Relaxed structures from a DFT study of interstitial Ni in AlSb (F-43m)

They can include metastable forms and reference structures, such as a clean host or a free molecule. Learned potentials proposed many of the starting structures, and made any amorphous part.

A periodic cell (Al27NiSb27, net moment 2 μB), relaxed in HSE06:
55
Lattice="9.2372 0 -9.2372 0 9.2372 -9.2372 9.2372 9.2372 0" pbc="T T T"
Sb 10.798 10.759 -16.954
Sb 13.854 13.875 -16.955
Sb 16.958 16.914 -16.955
Al 6.2 9.237 -15.434
Al 15.335 12.375 -15.335
Sb 7.703 10.77 -13.858
Sb 10.708 13.847 -13.86
Sb 16.962 13.869 -13.855
Sb 13.862 17.009 -13.865
Sb 10.777 7.706 -13.846
Sb 13.839 10.776 -13.835
Ni 13.273 14.421 -13.272
Al 6.189 6.15 -12.322
Al 9.232 9.231 -12.307
Al 12.294 12.265 -12.289
Sb 10.775 4.628 -10.772
Sb 7.68 7.711 -10.765
Sb 13.846 7.706 -10.774
Sb 4.626 10.784 -10.771
Sb 16.955 10.759 -10.797
Sb 7.693 13.853 -10.775
Sb 10.796 16.917 -10.792
Sb 10.737 10.774 -10.736
Sb 13.859 13.847 -10.701
Al 9.256 18.453 -9.255
Al 6.2 3.035 -9.23
Al 3.075 6.164 -9.201
Al 9.238 6.166 -9.239
Al 12.307 9.234 -9.231
Al 6.164 9.262 -9.214
Al 9.209 12.316 -9.204
Sb 7.705 4.622 -7.702
Sb 4.628 7.71 -7.689
Sb 10.758 7.718 -7.684
Sb 7.659 10.824 -7.655
Sb 13.861 10.769 -7.701
Sb 10.779 13.852 -7.688
Al 9.233 3.034 -6.199
Al 3.089 3.076 -6.157
Al 0.022 6.154 -6.153
Al 6.161 6.157 -6.157
Al 12.316 6.159 -6.194
Al 9.215 9.265 -6.159
Al 3.087 9.231 -6.145
Sb 4.622 4.621 -4.619
Sb 7.693 7.709 -4.623
Sb 10.777 10.784 -4.622
Al 3.076 0.028 -3.073
Al 0.013 3.085 -3.085
Al 6.16 3.077 -3.083
Al 3.08 6.158 -3.078
Al 9.206 6.164 -3.071
Al 6.147 9.229 -3.083
Al 3.087 3.087 -0.007
Al 6.154 6.157 -0.019

A periodic cell (Al27NiSb27), relaxed in HSE06:
55
Lattice="9.2372 0 -9.2372 0 9.2372 -9.2372 9.2372 9.2372 0" pbc="T T T"
Al 9.236 9.238 -18.47
Sb 10.798 10.766 -16.943
Sb 13.857 13.85 -16.941
Sb 16.949 16.907 -16.947
Al 9.249 12.288 -15.419
Al 15.397 12.319 -15.394
Al 12.336 15.372 -15.373
Al 15.426 18.452 -15.423
Sb 7.702 10.768 -13.861
Sb 13.86 10.777 -13.859
Sb 16.946 13.849 -13.856
Sb 10.776 7.702 -13.849
Sb 10.721 13.878 -13.843
Sb 13.844 16.982 -13.841
Ni 13.148 14.57 -13.143
Al 12.316 6.158 -12.313
Al 9.237 9.239 -12.305
Al 12.339 12.343 -12.336
Al 15.376 15.369 -12.336
Sb 10.774 4.625 -10.772
Sb 7.679 7.688 -10.789
Sb 13.851 7.702 -10.773
Sb 4.626 10.783 -10.777
Sb 10.79 10.8 -10.789
Sb 16.946 10.765 -10.796
Sb 7.69 13.852 -10.774
Sb 10.771 16.94 -10.769
Sb 13.848 13.876 -10.72
Al 3.062 6.178 -9.21
Al 9.233 6.168 -9.233
Al 6.161 9.235 -9.237
Al 12.307 9.239 -9.236
Al 9.24 12.318 -9.239
Al 15.424 12.286 -9.246
Sb 7.702 4.615 -7.7
Sb 4.625 7.701 -7.687
Sb 10.789 7.688 -7.679
Sb 7.703 10.776 -7.701
Sb 13.864 10.767 -7.701
Sb 10.777 13.851 -7.689
Al 3.091 3.073 -6.161
Al 6.16 6.148 -6.157
Al 9.239 9.235 -6.159
Al 0.011 6.148 -6.146
Al 3.087 9.23 -6.148
Sb 4.618 4.619 -4.616
Sb 7.689 7.703 -4.623
Sb 10.779 10.782 -4.625
Al 3.061 0.02 -3.059
Al 0.013 3.081 -3.082
Al 6.163 3.074 -3.088
Al 9.21 6.18 -3.058
Al 6.149 9.231 -3.084
Al 3.084 3.081 -0.01
Al 6.147 6.148 -0.007

A periodic cell (Al27NiSb27, charge -2), relaxed in DD-RSH-CAM:
55
Lattice="9.2372 0 -9.2372 0 9.2372 -9.2372 9.2372 9.2372 0" pbc="T T T"
Sb 13.931 13.826 -17.05
Sb 16.955 16.919 -16.952
Sb 10.807 10.785 -16.934
Al 9.263 12.322 -15.393
Al 12.457 15.265 -15.372
Al 15.414 18.462 -15.41
Al 14.538 13.15 -14.546
Sb 17.055 13.79 -13.956
Sb 10.786 7.682 -13.876
Sb 7.725 10.76 -13.861
Sb 13.848 10.677 -13.837
Sb 10.719 13.894 -13.811
Sb 13.851 16.999 -13.847
Ni 13.203 14.453 -13.205
Al 15.375 15.238 -12.475
Al 12.38 12.316 -12.373
Al 9.243 9.198 -12.289
Al 6.173 12.299 -12.316
Sb 7.635 7.624 -10.854
Sb 10.785 4.602 -10.787
Sb 13.874 7.684 -10.787
Sb 4.661 10.739 -10.764
Sb 10.787 10.784 -10.788
Sb 16.94 10.782 -10.805
Sb 7.739 13.824 -10.78
Sb 10.782 16.945 -10.776
Sb 13.821 13.887 -10.712
Al 9.257 6.198 -9.262
Al 3.116 12.3 -9.268
Al 15.401 12.318 -9.257
Al 6.201 15.375 -9.293
Al 9.246 0.014 -9.241
Al 3.078 6.178 -9.196
Al 12.291 9.203 -9.244
Al 6.309 9.267 -9.205
Al 9.196 12.191 -9.191
Sb 7.722 4.623 -7.718
Sb 4.663 7.722 -7.723
Sb 13.866 10.757 -7.723
Sb 10.787 13.823 -7.739
Sb 10.839 7.638 -7.644
Sb 7.569 10.92 -7.559
Al 9.208 9.27 -6.298
Al 6.17 6.157 -6.167
Al 3.1 9.206 -6.173
Al 12.322 12.296 -6.172
Al 9.292 15.368 -6.202
Sb 7.727 7.717 -4.658
Sb 10.777 10.735 -4.655
Sb 4.635 4.599 -4.633
Al 3.088 0.027 -3.079
Al 3.093 6.139 -3.094
Al 9.197 6.181 -3.067
Al 6.18 9.2 -3.096
Al 9.275 12.293 -3.117

A periodic cell (Al27NiSb27, charge -2), relaxed in DD-RSH-CAM with forces of up to 0.15 eV/Å left:
55
Lattice="9.2372 0 -9.2372 0 9.2372 -9.2372 9.2372 9.2372 0" pbc="T T T"
Sb 13.952 13.834 -17.082
Sb 16.971 16.917 -16.969
Sb 10.812 10.788 -16.94
Al 9.242 12.3 -15.405
Al 12.44 15.253 -15.423
Al 15.427 18.451 -15.428
Al 14.57 13.182 -14.569
Sb 17.104 13.789 -13.979
Sb 10.798 7.697 -13.875
Sb 7.717 10.75 -13.867
Sb 13.871 17.001 -13.865
Sb 13.84 10.732 -13.829
Sb 10.647 13.89 -13.802
Ni 13.18 14.465 -13.182
Al 15.434 15.221 -12.47
Al 9.235 9.19 -12.297
Al 6.168 12.291 -12.316
Al 12.329 12.295 -12.327
Sb 10.791 4.604 -10.787
Sb 7.639 7.627 -10.846
Sb 13.874 7.697 -10.798
Sb 4.656 10.727 -10.769
Sb 10.759 10.758 -10.761
Sb 16.948 10.784 -10.808
Sb 7.727 13.816 -10.778
Sb 10.785 16.928 -10.783
Sb 13.82 13.879 -10.652
Al 9.259 6.195 -9.266
Al 3.125 12.3 -9.275
Al 3.068 6.178 -9.17
Al 12.298 9.195 -9.237
Al 6.308 9.27 -9.203
Al 9.185 12.198 -9.178
Al 15.412 12.295 -9.238
Sb 7.72 4.63 -7.718
Sb 4.662 7.733 -7.714
Sb 13.871 10.749 -7.718
Sb 10.791 13.817 -7.731
Sb 10.828 7.643 -7.649
Sb 7.56 10.921 -7.551
Al 9.204 9.275 -6.295
Al 0.081 6.141 -6.209
Al 6.166 6.161 -6.165
Al 3.109 9.229 -6.163
Al 12.323 12.291 -6.168
Sb 7.713 7.731 -4.658
Sb 10.784 10.724 -4.652
Sb 4.637 4.598 -4.633
Al 3.096 0.007 -3.09
Al 3.095 6.141 -3.095
Al 9.156 6.183 -3.053
Al 6.169 9.224 -3.103
Al 9.291 12.292 -3.122
Al 6.205 6.147 -0.077
Al 0.022 0.012 -0.015
